Computed values

Ag2ZnSiS4 in I-42m by vdW-DF2 -> stiffness matrix element C13 42.29 GPa, stiffness matrix element C33 78.99 GPa, stiffness matrix element C44 21.25 GPa, Poisson's ratio (Hill) 0.338, polycrystalline longitudinal sound velocity 4.384 km/s, speed of sound (shear waves, polycrystal) 2.171 km/s
CuHg2GaSe4 in I-42m by PET-OMat-S (machine-learned potential) -> stiffness matrix element C44 28.19 GPa, Poisson's ratio (Hill) 0.326, polycrystalline longitudinal sound velocity 3.378 km/s, speed of sound (shear waves, polycrystal) 1.717 km/s, Debye temperature derived from elastic moduli 192.2 K
pyrite-type magnesium peroxide by DFT-PBEsol -> mean atomic volume 9 Å³/atom
As1 Sn1 Sr4 in Cmcm by OFR2 -> mean atomic volume 35 Å³/atom
InGaN2 in P-4m2, at 5 GPa by DFT-PBEsol -> calculated minimum direct energy gap 0.405 eV; vs expt.: In0.5Ga0.5N (alloy, wurtzite, P63mc): band gap 1.75 eV (film, 295 K, optical absorption)
Mn2 Sb2 Yb1 in P-3m1 by DFT-HSE06 (remark: doubtful) -> calculated VBM–CBM gap 0.8 eV; vs expt.: band gap 0.4 eV (single crystal, thermal activation of resistance)
hcp ruthenium metal in P63/mmc, +1.5% axial strain in the [0001] direction by DFT (LDA) (remark: doubtful) -> energy difference ΔE with respect to the unstrained lattice 5.428 meV per atom
Pt1 Rb2 Se2 in Immm, ε_biax = +2.4% in the (100) plane by DFT-HSE06 (remark: without LO-TO splitting) -> highest Γ-point phonon frequency 217 cm^-1
C2 Ti1 W2 in Immm, at the lattice parameters of TiNb2C2 by BEEF-vdW -> electronic DOS in a window of about ±0.2 eV centered on the Fermi energy 0.485 states/eV per atom
MgNi3Sc4 in Im-3m by DFT-PBEsol -> heat of formation -0.3 eV/atom
Co4 Ge4 Nb1 Ta3 in P-43m, +1% axial strain in the [110] direction by DFT-HSE06 -> calculated minimum direct energy gap 1.957 eV, energy difference ΔE with respect to the unstrained lattice 1.396 meV per atom, stress along the uniaxial loading direction (positive for tension) 2.985 GPa
2H delafossite copper(I) aluminate by DFT-PBEsol -> heat of formation -2.2 eV/atom
Cs3 F1 O4 S1 in P-43m by SevenNet-0 (machine-learned potential) -> bulk modulus K 24 GPa
Al4 As1 P2 Sb1 in P3m1 by M06-2X -> calculated minimum direct energy gap 3.147 eV
B4 zinc(II) oxide, ε_biax = -1.2% in the (10-10) plane by DFT-r2SCAN -> calculated minimum direct energy gap 1.237 eV; vs expt.: unstrained ZnO (P63mc): band gap 3.2 eV (300 K)
Al3 In2 P3 Sb2 in R3m by DFT-PBEsol -> heat of formation -0.2 eV/atom
HfSeH2 in R-3m, -2% biaxial strain in the (0001) plane by optB88-vdW -> mean atomic volume 12 Å³/atom
Ba2LaTaO6 in R-3, +0.8% uniaxial strain along [1-100] by DFT-HSE06 (remark: without LO-TO splitting) -> highest Γ-point phonon frequency 792 cm^-1
In2AgZn in Pm by PET-OMAD-S (machine-learned potential) (remark: without LO-TO splitting) -> highest Γ-point phonon frequency 171 cm^-1
Co1 Cu2 Ni1 in P4/mmm by DFT-PBEsol -> stiffness matrix element C12 178.2 GPa, stiffness matrix element C13 168.5 GPa, stiffness matrix element C33 230.3 GPa, stiffness matrix element C44 113.0 GPa, maximum spin magnetic moment on a single atom 1.577 μ_B, Poisson's ratio (Hill) 0.345
Al4 P3 Sb1 in P3m1 by WC -> calculated VBM–CBM gap 0.2 eV
stannous bromide in C2/m, under 4 GPa by r2SCAN+rVV10 -> calculated minimum direct energy gap 1.912 eV; vs expt.: SnBr2 (Pnma) at ambient pressure: band gap 3.4 eV (powder, 300 K, diffuse reflectance)
C7 Mo2 Si2 Ti3 in R3m, ε_biax = -1.5% in the (0001) plane by DFT-r2SCAN -> lattice strain perpendicular to the (0001) planes 1.226 %
PtZn2Cu4 in I4/mmm by DFT-PBEsol -> bulk modulus K 149 GPa